cesium magnesium cadmium arsenide (CsMg2Cd2As3) [P4mm] by DFT-r2SCAN → bulk modulus B0 30 GPa
ordered In0.5Al0.5Te [Cm] by sX-LDA → calculated energy band gap 0.8 eV
In3AlP3As [P3m1] by DD-r2SCANH → calculated energy band gap 1.5 eV
Sn2Ge3SSe4 [R3m], +2.4% isotropic strain within the (10-10) plane by DFT-r2SCAN → V/N 26 Å³/atom
potassium calcium lead iodide (K2CaPbI6) [Fm-3m] by MS-B86bl → calculated energy band gap 3.3 eV
BaCaTiSe4 [P21/m] by SevenNet-0 (machine-learned potential) (remark: without LO-TO splitting) → ω_max(Γ) 354 cm-1
Fr-Rb-Ag compound Fr3RbAg4 [Pmmm] by DFT-HSE06 → V/N 48 Å³/atom
yttrium lutetium aluminum oxide (YLuAl2O6) [P-3m1] by MACE-MPA-0 (machine-learned potential) → V/N 12 Å³/atom
Sr2SeI2 [R-3m] by BEEF-vdW → formation energy -2.0 eV per atom
AlSnIr2Fe2Ti2 [P-4m2], -3% [110] uniaxial strain by DFT-HSE06 → average DOS within approximately ±0.2 eV of the Fermi level 0.115 states/eV per atom, DOS spin polarization near EF 87.44 %, largest on-site spin moment 1.071 μ_B, σ_uniaxial (tensile > 0) -9.650 GPa
magnesium lanthanum telluride (MgLa2Te4) [R-3m] by PET-MAD-S 1.6+D3(BJ) (machine-learned potential) → bulk modulus B0 37 GPa
palladium hafnium germanide (Pd2HfGe2) [I4/mmm], at the lattice parameters of Co2HfGe2 by MS2 → average DOS within approximately ±0.2 eV of the Fermi level 0.465 states/eV per atom
Zn2SSe [Cm], -0.5% uniaxial strain along [100] by DFT (LDA) → electron effective mass 0.13 m_0
Co-Cu compound CoCu7 [P-6m2] by DFT-r2SCAN → average DOS within approximately ±0.2 eV of the Fermi level 0.561 states/eV per atom, DOS spin polarization near EF -46.08 %, largest on-site spin moment 1.895 μ_B
Nb-Cd compound Nb4Cd3 [I4/mmm] by PBEsol+DMFT → calculated energy band gap 0.0 eV
La2AlInO6 [R-3] by SevenNet-0 (machine-learned potential) → formation energy -2.9 eV per atom
Sc3CoPt2 [P4/mmm] by vdW-DF-C09 → average DOS within approximately ±0.2 eV of the Fermi level 0.599 states/eV per atom, DOS spin polarization near EF -4.23 %, largest on-site spin moment 0.486 μ_B
strontium lead magnesium hydride (SrPbMgH6) [P3m1], at the lattice parameters of BaSrMgH6 by DFT-r2SCAN → shear modulus (VRH average) 15.21 GPa, E_Hill 37.25 GPa, C11 55.50 GPa, C12 9.78 GPa, C13 7.92 GPa
indium antimonide (InSb) [C2/m] by PET-MAD-S 1.6 (machine-learned potential) (remark: doubtful: it relaxed to a cell whose proportions differ from the given one's by over 8%) → V/N 27 Å³/atom; vs experimental value: InSb (F-43m): volume 34.12 Å³/atom (diffraction)
scandium calcium tantalum oxide (ScCa2TaO6) [P4/mmm] by DFT-r2SCAN → formation energy -3.4 eV per atom
ZnSiPBi [Cc] by DFT-PBEsol → vt (polycrystal) 2.445 km/s, Debye temperature from elastic constants 282.3 K
Sb2AsS2 [C2/m] by HSE06+D3 → calculated energy band gap 0.6 eV
copper zinc germanide (Cu4ZnGe) [P-1] by DFT-PBEsol (remark: doubtful: it relaxed to a cell whose proportions differ from the given one's by over 8%) → average DOS within approximately ±0.2 eV of the Fermi level 0.269 states/eV per atom
gold copper gallium sulfide (AuCu2GaS4) [C2] by DFT-HSE06 (remark: doubtful: it includes the strain energy of another functional's geometry) → total energy with respect to the I-42m-ordered phase -2.160 meV atom⁻¹